With DFT-LDA, we obtain for cubic perovskite BaZrO3 a volume per atom of 14.3 Å^3/atom. When BaZrO3 (Pm-3m) is measured, the volume is 14.73 Å³/atom (diffraction).
With HSEsol, we obtain for a (010) slab of Cd2Hg3Se2Te3 (Cm, #8) (9.2 Å thick film) an electron affinity of 4.24 eV.
Calculations on Bi2O2IBr (Pmn21, #31) with r2SCAN meta-GGA yield an average distance from I to its 3 nearest neighbors of 3.291 Å.
Calculations on AlBPN (P3m1) with PET-OMat-S (machine-learned potential) (remark: doubtful: the cell and its end members may not have kept one structure) yield a ΔH_mix relative to AlBN2 (P3m1) and AlBP2 (P3m1) of -173.9 meV per atom.
With PET-MAD-S 1.6 (machine-learned potential), we obtain for PtPdTe4 (C2/m) a lowest optical phonon frequency at Γ (imaginary shown as negative) of 62.74 cm^-1.
Calculations on a (110) slab of Heusler TiAlRu2 (6.4 Å thick film) with r2SCAN meta-GGA (remark: doubtful: it includes the strain energy of another functional's geometry) yield a γ_surf of 2.54 J/m2.
With DFT (PBEsol), we obtain for beta-LiAsSe2 a volume per atom of 20.7 Å^3/atom. Experimentally, LiAsSe2 (Cc) has a volume of 21.74 Å³/atom (100 K, diffraction).
Calculations on a N atom occupying a S lattice site (NS) (site 3 of 3) in Al2S3 (Cc, #9) (1 of 18 replaced) with r2SCAN meta-GGA yield a computed largest spacing between adjacent energy levels near the Fermi level of 2.230 eV and a computed occupied-unoccupied gap of 1.006 eV. Experiment gives undoped Al2S3 (α, P61) a band gap of 4.1 eV (300 K).
With DFT (PBEsol), we obtain for a Bi atom occupying a Nb lattice site (BiNb) (site 2 of 2) in ordered Ta0.25Nb0.75N (Imm2, #44) (dopant: Bi, 6.67%) a N(E) within ~0.4 eV of EF of 0.211 states/eV per atom.
With DFT (PBE), we obtain for a Si atom occupying an Al lattice site (SiAl) in CoAl3 (Pm-3m, #221) (1 of 24 replaced) (remark: doubtful: it includes the strain energy of another functional's geometry) a substitution energy E_sub of 0.51 eV.
With DFT (PBE), we obtain for a (11-20) slab of hexagonal WO3 (P6/mmm, #191) (4.9 Å thick film) a computed electronic band gap of 0.00 eV. Experiment gives WO3 (P6/mmm) a band gap of 2.81 eV (nanostructure, UV-vis diffuse reflectance).
Calculations on HfZrTi2S8 (P2, #3) with WC (remark: doubtful: the gap is so narrow that the bands may be inverted) yield a hole conductivity effective mass (directional harmonic mean) of 0.169 m0.
Calculations on the (110) surface of CsSrCl3 (Cmcm) (16.5 Å film) with DFT (PBEsol) yield a valence band maximum below the vacuum level of 6.69 eV.
With rSCAN, we obtain for a Sn atom occupying an Al lattice site (SnAl) (site 1 of 2) in In4Al2As5Sb (P1, #1) (1 of 4 replaced) (remark: doubtful: it includes the strain energy of another functional's geometry) a substitution energy E_sub of 1.31 eV.
Calculations on Ga3AlIn2N6 (P31m) with SevenNet-l3i5 (machine-learned potential) yield a Hill-averaged shear modulus GH of 76.05 GPa, a Hill-averaged Young's modulus of 196.3 GPa, a highest Γ-point phonon frequency of the simulation cell of 694.9 cm^-1, a ΔH_mix relative to GaAlN2 (P3m1) and GaInN2 (P3m1) of -8.562 meV per atom, a Poisson's ratio (Hill) of 0.291 and a HV (empirical estimate) of 11.48 GPa.
Calculations on a P atom occupying a Si lattice site (PSi) (next to 1 Ge and 3 Sn) in ordered Si0.5Ge0.25Sn0.25 (R3m, #160) (1 of 14 replaced) with DFT (PBEsol) yield a computed occupied-unoccupied gap of 0.000 eV.
With PBE+D3, we obtain for Sn substituting for In in InBP2 (P-4m2) (1 in 8) a substitution energy E_sub of 1.10 eV.
With DFT (PBE), we obtain for a neutral Nb antisite on the Ta site (NbTa) in Li2TaNbO6 (R3, #146) (40-atom supercell, referenced to the pure elements) (remark: doubtful: it includes the strain energy of another functional's geometry) a defect formation enthalpy ΔHf of 0.33 eV.
With DFT (PBE), we obtain for Co2PtNi3Si6 (Pm, #6) a N(E) within ~0.4 eV of EF of 0.284 states/eV per atom.
With r2SCAN+rVV10, we obtain for a Zn atom occupying a Ga lattice site (ZnGa) (4-fold site) in inverse spinel MgGa2O4 (Imma, #74) (1 of 16 replaced) a computed largest spacing between adjacent energy levels near the Fermi level of 3.301 eV and a computed occupied-unoccupied gap of 0.000 eV.
With DFT-LDA, we obtain for a (10-10) slab of InAlO3 (P63/mmc, #194) (11.3 Å thick film) a computed minimum direct band gap of 1.346 eV.
Calculations on a (11-20) slab of ordered Sn0.25Ge0.75 (R3m, #160) (6.4 Å thick hydrogen-passivated film) with r2SCAN+rVV10 yield an electron affinity of 3.65 eV.
With r2SCAN meta-GGA, we obtain for TiVO4 (Pc, #7) a N(E) within ~0.4 eV of EF of 0.257 states/eV per atom, a spin polarization near the Fermi level of 99.68 % and a largest single-site spin moment (m_max) of 0.808 μB.
With DFT-LDA, we obtain for a neutral Y-site vacancy (VY) in YGaSe3 (P3m1, #156) (35-atom supercell, referenced to the pure elements) (remark: doubtful: it includes the strain energy of another functional's geometry) a defect formation enthalpy ΔHf of 8.01 eV.